Calculated properties

We ran r2SCAN+rVV10 on K2Mn2VS4 in Ibam and found that its density is 3.03 g/cm³ and its cohesive energy is 4.13 eV/atom.

When TaO2I in Cmcm is calculated with DFT-r2SCAN, the energy of formation is -2.35 eV per atom.

We ran DFT-PBE on Mn2Pt4HgGa in Cmmm and found that its calculated band gap is 0.00 eV.

We ran DFT-r2SCAN on Li8SnO6 (octalithium stannate) in R-3, #148 and found that its density is 3.45 g/cm³, its energy above competing phases is -18 meV/atom and its cohesive energy is 4.23 eV/atom.

We ran G0W0 from r2SCAN on ScSr2KSe4 in Cmmm, #65 and found that its calculated excess of the least direct gap over the band gap by G0W0, before the exciton is 0.00 eV.

We ran r2SCAN+U on Mg2CoWO6 in R3 and found that its density is 6.09 g/cm³ and its energy above competing phases is 31 meV/atom.

We ran DFT-r2SCAN on Ni16Mn6As7 in Fm-3m, #225 (remark: the magnetic order is undecided) and found that its largest atomic moment is 3.93 μB, its magnetisation is 0.84 T and its size of the spin polarisation at Fermi level is 40 %.

When RbYSeO3Cl2 in P-1, #2 is calculated with DFT-HSE06, the calculated band gap is 5.94 eV.

We ran DFT-HSE06 on NbLa2TlO6 in C2/m, #12 and found that its energy of formation is -2.92 eV per atom.

We ran r2SCAN+U on FeCsF5 in Immm, #71 and found that its calculated least direct gap is 1.91 eV.

We ran DFT-PBE on CrNiRbF6 in F-43m, #216 and found that its volume is 14.2 Å³ per atom.

When tetragonal Pb2CsBr5 in I4/mcm, #140 is calculated with DFT-PBE, the net moment is 0.00 μB per atom.

We ran DFT-r2SCAN on LiRbP2O6 in C2, #5 and found that its energy of formation is -2.43 eV per atom.

When CaSiN2 (Pbca) is measured, the volume is 12.11 Å³/atom (150 K, diffraction). We ran DFT-HSE06 on CaSiN2 (calcium silicon nitride) in Pna2_1, #33 and found that its volume is 12.4 Å³ per atom.

We ran DFT-PBE on K6Te5 in R3m, #160 and found that its volume is 44.8 Å³ per atom.

We ran r2SCAN+rVV10 on PNH3Cl3 in Pmn2_1, #31 and found that its density is 2.03 g/cm³, its energy above competing phases is 98 meV/atom and its cohesive energy is 3.06 eV/atom.